DFT results

Ag2O3 (Fdd2, No. 43) (start: r²SCAN, carriers: holes) was studied in G₀W₀@r2SCAN, with spin-orbit coupling where it matters, at 300 K, where its G0W0 hole density-of-states effective mass equals 6.92 m0.
Within DD-RSH-CAM with spin-orbit coupling, Nb6Mg3O11 (P-3m1, No. 164) is found to have a calculated Eg of 1.47 eV.
Cd3Cu (P4_2/mnm, No. 136) was studied in Boltzmann equation in the hybrid HSE06, where its average phonon broadening relative to mode frequency at 300 K from the BTE with the HSE06 hybrid functional equals 9.57 %.
Within r2SCAN, Cd15Sr2Na2 (R-3m, No. 166) is found to have an energy width of the hyperbolic regime of 0.00 eV, a chroma C* of 1, a CIELAB L* of 89.9, a CIELAB red–green component of -1, a b* component in CIE L*a*b* color space of 1 and a minimum plasma energy over polarizations of 4.53 eV.
ZnOHCl (P6_3mc, No. 186) was studied in HSE06+D3, where its heat of formation equals -1.30 eV per atom.
klockmannite CuSe (P63/mmc) was studied in r2SCAN, where its atomic volume equals 19.9 A^3/atom. In the lab, CuSe (P63/mmc) shows a volume of 19.31 Å³/atom (diffraction).
Within r2SCAN, Y2Pb2O7 (111) (Fd-3m, No. 227) (remark: may be polar) is found to have a specific surface energy of 1.03 J m-2.
Within strained cells' levels (r2SCAN, without spin-orbit coupling), Th3PN3 (R-3) is found to have a DP constant for holes of 3.2 eV.
Within r2SCAN+rVV10, CdCa3O4 (Cmmm, No. 65) is found to have a r2SCAN Boltzmann-transport lattice thermal conductivity κl along the best-conducting direction at 300 K of 12.58 W/m-K.
SnC (Fm-3m, No. 225) was studied in r2SCAN+rVV10, where its heat of formation equals 1.21 eV per atom.
Within DD-RSH-CAM with spin-orbit coupling, Lu2Zr2O7 (C2/m) is found to have a calculated Eg of 7.42 eV.
ScSbO4 (Cmmm, No. 65) was studied in HSE06, where its calculated Eg (direct) equals 3.50 eV.
Within r2SCAN+rVV10, V3CaO5 (Cmcm, No. 63) is found to have a crystal density of 4.87 g/cm^3, a formation energy ΔEcp relative to the most competing phases of 6 meV atom⁻¹ and an E_coh of 6.26 eV per atom.
Within r2SCAN, Fe3MnZr2 (R-3m, No. 166) is found to have a magnetic moment per atom of 1.18 μB/atom.
Within r2SCAN, InPd2La2 (P4/mbm, No. 127) is found to have a lowest principal value of ρe-ph at 300 K from r2SCAN with any correction for spin-orbit interaction of 52.94 micro-ohm cm.
Cu4Ho3Ge4 (Immm, No. 71) was studied in r2SCAN, harmonic, where its frequency of the lowest-lying optic mode at the Brillouin-zone centre (r²SCAN, imaginary taken as negative) equals 30 cm⁻¹, its r2SCAN frequency of the highest-lying Γ phonon before the LO-TO correction equals 242 cm⁻¹, its lowest r2SCAN phonon frequency at zone-boundary points q = G/2 (negative if imaginary) equals 48 cm⁻¹, its softest unstable phonon frequency calculated with the r2SCAN functional (negative, or 0 if there is none) equals 0 cm⁻¹, its maximum phonon frequency (r2SCAN) equals 246 cm⁻¹ and its phonon DOS centroid (r2SCAN) equals 144 cm⁻¹.
Within an independent-particle absorption spectrum (r2SCAN+rVV10, shifted to HSE06's gap), GaInSe3 (P6_1, No. 169) is found to have a calculated offset of the absorption edge above Eg of 0.11 eV, an optical birefringence at 589 nm of 0.082 and a refractive index at a wavelength of 589 nm of 2.88.
Ag2MgGeO4 (Pc) was studied in r2SCAN, where its crystal density equals 5.67 g/cm^3, its formation energy ΔEcp relative to the most competing phases equals 39 meV atom⁻¹ and its E_coh equals 4.32 eV per atom.
Ta2RaO6 (Cmcm, No. 63) was studied in r2SCAN, where its crystal density equals 8.98 g/cm^3, its formation energy ΔEcp relative to the most competing phases equals -81 meV atom⁻¹ and its E_coh equals 7.08 eV per atom.
Cu2B2TeS3 (C2, No. 5) was studied in r2SCAN, where its r2SCAN Boltzmann-transport lattice thermal conductivity κl along the best-conducting direction at 300 K equals 5.82 W/m-K.
beta-Nb2N (P-31m) was studied in r2SCAN+rVV10, where its energy width of the hyperbolic regime equals 0.00 eV, its chroma C* equals 2, its CIELAB L* equals 79, its CIELAB red–green component equals 1, its b* component in CIE L*a*b* color space equals 2 and its minimum plasma energy over polarizations equals 3.58 eV.
ZnDyAsO (P4/nmm, No. 129) was studied in r2SCAN, where its r2SCAN Boltzmann-transport lattice thermal conductivity κl along the best-conducting direction at 300 K equals 7.31 W/m-K.
Within r2SCAN, BaMg5Au2 (Immm) is found to have a heat of formation of -0.46 eV per atom.
Within r2SCAN, W (211) is found to have a work function φ of 4.35 eV. Experimentally, it has a work function of 4.5 eV ((211) face, photoelectric).